crystal; symmetry; functional; result; experimental value
tetragonal Fe2Zn2OTe3; P-4m2; DFT (r2SCAN); "largest atomic moment 3.19 μB; magnetisation 0.00 T; lead of parallel spins over the best other order -209 meV per magnetic atom"; -
SrPd5; P6/mmm; r2SCAN+rVV10; volume 18.3 Å³/atom; volume 18.37 Å³/atom (diffraction)
orthorhombic Sc6GeS4; Cmcm; DFT (r2SCAN); volume 18.8 Å³/atom; -
orthorhombic Cu2Y2O5; Pnma; r2SCAN+U; "shear modulus 53 GPa; Young's modulus 137 GPa"; -
monoclinic Cu2B2TeSe3; C2; hybrid DFT (HSE06); formation energy -0.15 eV/atom; -
Ag2Cr2O7; P-1; DFT (r2SCAN); formation energy -1.39 eV/atom; formation enthalpy -1218 kJ/mol (298 K)
ScGaO3; C2/m; DFT (r2SCAN); "shear modulus 71 GPa; Young's modulus 185 GPa"; -
rhombohedral V3Ga2LiO8; R-3m; the RPA on the spins' coupling (on r2SCAN+U's orbitals); lead of parallel spins by the RPA -73 meV per magnetic atom; -
V8Ga; I4/mmm; DFT (r2SCAN); formation energy -0.10 eV/atom; -
monoclinic Zn2Cd2TeSe3; C2; DD-r2SCANH with spin-orbit coupling; excess of the least direct gap over the band gap by DD-r2SCANH 0.00 eV; -
rhombohedral Ti3Mn2O8; R-3m; hybrid DFT (HSE06); calculated band gap 2.97 eV; -
Ti3NbAu2C2; P3m1; derived from r2SCAN and from the RPA on formation and cohesion (on r2SCAN's orbitals); excess of the RPA's formation energy over the functional's 0.064 eV per atom; -